Calculated properties

When spinel cadmium chromite is calculated with revPBE+D3, the E_f is -1.65 eV atom⁻¹.
Experimentally, GeO2 (P42/mnm) has a = 4.39, c = 2.86 Å (rutile). When rutile germanium dioxide (P4₂/mnm, no. 136) is calculated with r²SCANh, the lattice constant a is 4.393 Å and the lattice parameter c is 2.859 Å.
As measured, AgTlCs2Br6 (Fm-3m) has a band gap of 0.95 eV (double perovskite, direct, parity-forbidden transition). We ran HSE on double perovskite AgTlCs₂Br₆ (lattice parameters and atomic positions from r2SCAN+rVV10) and found that its theoretical bandgap is 0.00 eV.
In experiments on GaV4Se8 (rhombohedral distorted lacunar spinel, R3m), the saturation moment per atom is 0.06538 μB (1.8 K, SQUID magnetometry). When lacunar spinel GaV4Se8 (F-43m) is calculated with r²SCAN+D4, the magnetic moment per atom is 0.38 μB/atom.
In experiments on PbF2 (Fm-3m), the band gap is 5.84 eV (298 K, reflectance). We ran RPBE on cubic lead fluoride and found that its theoretical bandgap is 4.53 eV.
We ran HSE on pyrite-type SiAs2 (Pa-3) (on the r2SCAN structure) and found that its theoretical bandgap is 0.00 eV.
When monoclinic Na₆Si₃OS₈ (P2₁/c, no. 14) is calculated with vdW-DF2, the lattice constant a is 6.897 Å, the cell parameter along the b axis is 14.464 Å, the lattice parameter c is 17.804 Å and the beta is 111.30 degrees.
When orthorhombic In₂La₂BaS₇ (Pbam, no. 55) (at the r²SCAN equilibrium geometry) is calculated with CAM-B3LYP, the theoretical minimum direct band gap is 4.88 eV.